Simulation summary

compound & space group & functional & atomic volume [Å³/atom] & expt. \\
\hline
Bi2WO6 & Fmm2 & DFT-HSE06 & 14 & Bi2WO6 (Pca21): volume 13.53 Å³/atom (296 K, diffraction) \\
WMo2Te2O15 & Cc & DFT-r2SCAN & 12 & - \\
Sr2Mg7As6 & R-3 & r²SCAN+rVV10 & 24 & - \\
scandium disilicide & P6/mmm & DFT-r2SCAN & 17 & volume 15.02 Å³/atom (diffraction) \\